DFT results

* B2 MnAu (No. 221): DFT (PBE) density of states within about 0.4 eV of the Fermi level 0.595 states/eV per atom, largest spin moment on one atom 3.881 μB; vs measured: MnAu (CsCl type, tetragonally distorted at room temperature, P4/mmm): ordered moment = 4.6 μB (for Mn, extrapolated to 0 K)
* titanium chromium nitride (Ti₂CrN₃) (No. 71), +0.8% (001) biaxial strain: DFT (PBEsol) density of states within about 0.2 eV of the Fermi level 0.382 states/eV per atom, spin polarisation near the Fermi level -17.73 %, largest spin moment on one atom 1.987 μB, energy relative to the unstrained cell 1.767 meV/atom, mean in-plane stress, positive in tension 4.473 GPa
* B2 TiAu: DFT (PBEsol) lattice constant a 3.229 Å, density 12.08 g/cm³, mean distance to the nearest neighbour 2.796 Å; vs measured: a = 3.254 Å (diffraction)
* zinc-blende GaN (F-43m), +1.5% uniaxial strain along [111]: DFT (PBE) volume 11.9 Å³/atom; vs measured: unstrained GaN (P63mc): volume = 11.52 Å³/atom (diffraction)
* tantalum niobium oxide (TaNbO₅) (No. 10), -1% (100) biaxial strain: DFT (r2SCAN) (remark: doubtful) mean electron effective mass 0.71 m_e
* HgZnTe2 (P-4m2), -2.25% uniaxial strain along [110], other dimensions held: PET-OMat-S+D3(BJ) (machine-learned potential) lowest optical phonon at the zone centre (negative if imaginary) 24.53 cm⁻¹
* TiTaAl₆ intermetallic (No. 123): DFT (PBEsol) density of states within about 0.2 eV of the Fermi level 0.277 states/eV per atom
* ordered Cd₀.₂₅Hg₀.₂₅Zn₀.₅S (No. 8), (010)-plane biaxial strain: -3.6%, cell clamped out of plane: PBE0@PBE theoretical smallest direct gap 2.776 eV